| compound | space group | case | measured | functional | result |
|---|---|---|---|---|---|
| K2CoO3 | C2/m, no. 12 | - | - | r2SCAN+U | theoretical density 3.01 g/cm^3; decomposition energy (negative if stable) 52 meV atom⁻¹ |
| PtAuF6 | C2/m, no. 12 | - | - | r2SCAN | theoretical density 6.94 g/cm^3; E_coh 3.04 eV/atom |
| Ce2ZnAs4 | P-4m2, no. 115 | - | - | PBE | volume per atom 22.6 Å³ per atom |
| Mn2CrBrCl5 | Pmn21, no. 31 | - | - | r2SCAN+U | theoretical density 3.23 g/cm^3; decomposition energy (negative if stable) 41 meV atom⁻¹ |
| CuHS | P213 | - | - | r2SCAN | E_form -0.20 eV/atom |
| LiCr15O16 | Pmmm, no. 47 | transition: Curie | - | r2SCAN+U fit to orders | Curie-Weiss temperature from energy mapping -923 K; spin-wave bandwidth from exchange constants fitted to magnetic orderings 150 meV |
| NaH | P63/mmc, no. 194 | - | NaH (Fm-3m): formation enthalpy = -56.3 kJ/mol, or -0.292 eV per atom (at 298 K, from a table of selected values) | PBE | E_form -0.17 eV/atom |
| KMnS2 | I-4m2, no. 119 | kelvin: 600 | - | PBEsol+DMFT at 600 K | magnetic-ion contribution to the states at the poorer edge of that gap 0.0 % |
| MnO(OH) | Cm, no. 8 | - | MnO(OH) (monoclinic, P21/c): formation enthalpy = -577 kJ/mol (298 K) | r2SCAN+U | E_form -1.66 eV/atom |
| Li2CuSb | F-43m, no. 216 | - | - | r2SCAN | theoretical density 5.30 g/cm^3; decomposition energy (negative if stable) 33 meV atom⁻¹; E_coh 2.87 eV/atom |
| RbAlF4 | P4/mmm | - | - | HSE06 | E_form -3.50 eV/atom |
| gamma-Li3PS4 | - | - | - | G0W0@r2SCAN | calculated minimum direct gap minus fundamental gap from G0W0, excluding exciton binding 0.00 eV |
| KNi2NbO6 | P312, no. 149 | - | - | r2SCAN+rVV10 | volume per atom 13.9 Å³ per atom |
| Bi2HgF8 | C2/m | - | - | r2SCAN | theoretical density 8.46 g/cm^3; decomposition energy (negative if stable) 27 meV atom⁻¹ |
| SrSnS3 | Pnma, no. 62 | - | - | r2SCAN+rVV10 | magnetic moment per atom 0.00 μB/atom |
| Fe2NiIrPt | Cm, no. 8 | - | - | r2SCAN | maximum local magnetic moment 3.22 μB; μ_0M_s 1.50 T; magnitude of the spin polarization at the Fermi level 48 %; FM stabilisation energy against the most favourable competing order 61.6 meV per magnetic atom |
| BiXeF7 | P21/m | - | - | r2SCAN+D4 | theoretical density 4.29 g/cm^3; decomposition energy (negative if stable) 62 meV atom⁻¹ |
| H2IBrO2 | P-1, no. 2 | - | - | PBE+D3 | theoretical density 3.41 g/cm^3 |
| Rb3As7 | R3m, no. 160 | - | Rb3As7 (P21/c): volume = 33.38 Å³/atom (diffraction) | HSEsol | volume per atom 36.5 Å³ per atom |
| Eu2Y3P4 | R-3m | - | - | r2SCAN | volume per atom 26.3 Å³ per atom |
| Na2CrSe2 | Immm, no. 71 | - | - | r2SCAN+rVV10 | calculated smallest valence-to-conduction band separation at the same k-point 1.55 eV |
| Ag2F3 | Pnma, no. 62 | - | - | r2SCAN | maximum local magnetic moment 0.49 μB; μ_0M_s 0.00 T; FM stabilisation energy against the most favourable competing order -33 meV per magnetic atom |
| Sr4Cu2Fe2O9 | P4/mmm | - | - | r2SCAN+rVV10 | theoretical density 5.52 g/cm^3; E_coh 5.22 eV/atom |
| BiSnBr2 | P21/m, no. 11 | gap: HSE06, wavelength: 589, thickness: 500 | - | an independent-particle absorption spectrum (r2SCAN+rVV10, shifted to HSE06's gap) | calculated offset of the absorption edge above Eg 0.11 eV; polarization-dependent absorption edge shift 0.37 eV; absorption coefficient at 589 nm 16.89 per μm; theoretical maximum solar cell efficiency for a film 500 nm thick 20.3 %; refractive index at 589 nm 3.43; birefringence (λ = 589 nm) 0.538 |
| GdNiSi | P-6m2, no. 187 | - | - | r2SCAN | volume per atom 18.6 Å³ per atom |
| Au2O(PO4) | P-1 | - | - | HSE06 | calculated energy band gap 2.74 eV |
| Y(OH)F2 | Pna21 | - | - | PBE | calculated energy band gap 6.08 eV |
| Si3As2P | P2/m, no. 10 | - | - | r2SCAN | E_form -0.11 eV/atom |
| NiGa2 | Fm-3m | no spin | - | r2SCAN | theoretical density 7.39 g/cm^3; E_coh 3.76 eV/atom; electronic DOS g(EF) 0.39 per eV per atom |
| KCu2NbS4 | Ama2, no. 40 | - | - | r2SCAN+rVV10 | volume per atom 22.8 Å³ per atom |
| KHPO3F | P21/c, no. 14 | - | - | r2SCAN+rVV10 | calculated smallest valence-to-conduction band separation at the same k-point 6.07 eV |
| MnFeO2(OH)2 | Fdd2, no. 43 | - | - | r2SCAN+U | magnetic moment per atom 0.12 μB/atom |